- Na3Ba2CaP2As (Amm2): r2SCAN mean atomic volume 27.0 Å³/atom
- Sn3SeTe2 (Immm): PBEsol heat of formation -0.33 eV per atom
- InGa2PBi2 (P3m1): r²SCAN+D3(BJ) mean density of states in a window of roughly ±0.2 eV centred on EF 0.124 states/eV per atom
- NbRuGe (P-6m2): rMS-RPBEl mean atomic volume 15.3 Å³/atom
- Fe2CoGe (P4/mmm), +1% (100) biaxial strain, out-of-plane dimension fixed: BEEF-vdW net magnetization 1.35 Bohr magnetons per atom [expt.: unstrained Fe2CoGe (F-43m): saturation moment per atom 1.35 μB (polycrystal, 5 K, SQUID magnetometry at 5 T)]
- Zn3HgW2O8 (P1), -2.4% uniaxial deformation along [001]: PBEsol calculated band gap 1.18 eV
- ordered ZnS0.5Se0.5 (P3m1), +2.25% uniaxial deformation along [0001]: MACE-MPA-0 (machine-learned potential) mean atomic volume 22.3 Å³/atom
- tricalcium dibismuthide (P-3m1): HSE12s (remark: doubtful: it relaxed to a cell whose proportions differ from the given one's by over 8%) calculated band gap 1.04 eV
- Lu2SiGeS2 (P-4m2): r2SCAN calculated band gap 0.00 eV
- HfCl3Br (Pmn2_1): r²SCAN+D3(BJ) (remark: without LO-TO splitting) highest-frequency Γ mode without LO–TO splitting 392 1/cm
- RbLuIn2I6 (R3): PBEsol Debye characteristic temperature from elastic data 63.79 K
- AlBNP (P3m1), at 5 GPa: LDA mean atomic volume 10.9 Å³/atom